Computed values

We ran PET-MAD-S 1.6 (machine-learned potential) on MoPd7 (I4/mmm) and found that its shear modulus (VRH average) is 65.08 GPa, its Young's modulus E in the Hill approximation is 174.4 GPa, its C11 is 241.8 GPa, its C12 is 144.0 GPa, its C13 is 156.2 GPa and its C33 is 236.1 GPa. When high quartz (silica) is calculated with HSE06 hybrid DFT (remark: doubtful), the direction-averaged hole mass m_h (harmonic mean) is 2.721 m₀. When Co2CrGaO6 (R3) ((0001) plane strained biaxially by +1.6%) is calculated with DFT (PBEsol), the maximum atom-resolved spin moment is 2.557 μB, the median photon energy hν for optical transitions is 1.334 eV, the total energy per atom referenced to zero strain is 5.205 meV/atom and the average in-plane stress (tensile positive) is 6.032 GPa. We ran r2SCAN meta-GGA on MnCo2In (Fm-3m) and found that its net magnetic moment μ is 1.45 μB/atom. When Cu2InBSe4 (Ama2) is calculated with revTPSS (remark: doubtful: it includes the strain energy of another functional's geometry), the energy relative to the I-4 ordering is 34.44 meV/atom. When Ti3MoIr4 (R-3m) is calculated with TM (remark: doubtful: it includes the strain energy of another functional's geometry), the formation enthalpy is -0.56 eV/atom. When ordered HfGa0.5Al1.5 (R-3m) is calculated with AM05, the calculated bandgap energy is 0.00 eV. When Ag3AsS3Te (R3m) is calculated with HSE06 hybrid DFT, the theoretical density is 3.643 g/cm³, the ⟨d_NN⟩ is 2.400 Å, the lattice parameter a is 9.589 Å, the unit cell dimension c is 10.69 Å and the ⟨d_NN⟩ (As site, 3-fold coordination) is 2.177 Å. When LiAlO2 (P63/mmc) (at 8 GPa) is calculated with r2SCAN meta-GGA, the mean atomic volume is 9.3 Å^3/atom. Experiment gives LiAlO2 (P41212) at ambient pressure a volume of 10.52 Å³/atom (diffraction). We ran LDA+SOC on CrO3 (Pm-3m) (remark: not the ground state) and found that its net magnetic moment μ is 0.00 μB/atom. We ran r2SCAN meta-GGA on MoPtPdSi3 (P4mm) (P = 20 GPa) and found that its mean density of states in a window of roughly ±0.2 eV centred on E_F is 0.604 states/eV per atom. When C3H9ISn (P2_1/m) (P = 3 GPa) is calculated with HSE06+D3(BJ), the mean atomic volume is 10.6 Å^3/atom. When AuGaSe2 (P-4m2) is calculated with r2SCAN0, the calculated bandgap energy is 0.79 eV. We ran vdW-DF3-opt1 on vacancy-ordered double perovskite cesium hexachloroplatinate (uniaxial [110] strain of +1.6%, laterally clamped) and found that its calculated bandgap energy is 1.75 eV. In the lab, unstrained Cs2PtCl6 (Fm-3m) shows an optical gap of 2.16 eV (powder). When Na4CdAs2 (R-3m) ((0001) biaxial strain, ε_∥ = +2.4%, ε_⊥ = 0) is calculated with TASK, the direction-averaged hole mass m_h (harmonic mean) is 1.018 m₀. When AlInB8P6Sb4 (Pm) (+2% uniaxial strain along [010]) is calculated with DFT (PBEsol), the total energy per atom referenced to zero strain is 3.656 meV/atom and the uniaxial stress σ (positive in tension) is 3.744 GPa. When In5B2P5As2 (Imm2) is calculated with r2SCAN meta-GGA, the formation enthalpy is -0.05 eV/atom. We ran SevenNet-0 (machine-learned potential) on ordered Cd0.5Zn0.5Se (Amm2) and found that its mean atomic volume is 23.3 Å^3/atom. We ran DFT (PBEsol) on ordered Hf0.5Zr0.5SiC2 (P3m1) and found that its strong-absorption onset (α = 10 μm⁻¹) is 0.941 eV, its spectral reflectance at 589 nm is 31.68 %, its n at 589 nm is 3.408, its Im(ñ) at 589 nm is 0.723, its n at 193 nm is 2.273 and its Im(ñ) at 193 nm is 2.461. When Ca2MgZnN (P4/mmm) is calculated with DFT (PBEsol), the incompressibility is 57 GPa. We ran HSE06 hybrid DFT on B-Ta2O5 (C2/c) (-4.5% uniaxial strain along [100]) and found that its conduction-band effective mass is 1.25 m₀. We ran DFT (PBEsol) on Pb4SrTe5 (R-3m) ((0001) biaxial strain, ε_∥ = +1.6%, ε_⊥ = 0) and found that its conduction-band effective mass is 0.16 m₀. When C5H5BO4 (P2_1/c) ((001) plane strained biaxially by +1.2%) is calculated with vdW-DF, the conduction-band effective mass is 6.22 m₀. When Ag2CdPbO4 (P2/m) is calculated with r2SCAN meta-GGA, the mean density of states in a window of roughly ±0.2 eV centred on E_F is 0.159 states/eV per atom. When Cr3Al4 (I4/mmm) ((001) plane strained biaxially by -2.4%) is calculated with DFT (PBEsol), the relative change in the (001) interplanar spacing is 2.998 %. We ran GW (G0W0 from HSE06) on ordered LaTa0.5Nb0.5O4 (C2) ((100) plane strained biaxially by -1.6%) and found that its calculated direct gap E_g,dir is 6.094 eV. We ran DFT (PBEsol) on 8H-silicon carbide and found that its direction-averaged hole mass m_h (harmonic mean) is 0.619 m₀. As measured, SiC (α, P63mc) has a hole mass of 1 m_e (weighted average). When CuAlSiTe4 (I-4) is calculated with DFT (PBEsol), the calculated direct gap E_g,dir is 1.231 eV. When PbLa2O4 (Fd-3m) (in the unit cell of BaLa2O4) is calculated with HSE06 hybrid DFT, the calculated bandgap energy is 3.86 eV. When Li2CdSiTe4 (I-42m) (-0.75% uniaxial strain along [001]) is calculated with DFT (PBEsol), the calculated direct gap E_g,dir is 1.235 eV. We ran DFT (PBEsol) on Al4Ni3Ag (P-4m2) (+1.6% uniaxial strain along [001]) and found that its mean atomic volume is 13.3 Å^3/atom. We ran DFT (PBEsol) on ordered Sr3Si0.5Ge0.5O (P4/mmm) and found that its mean atomic volume is 24.9 Å^3/atom.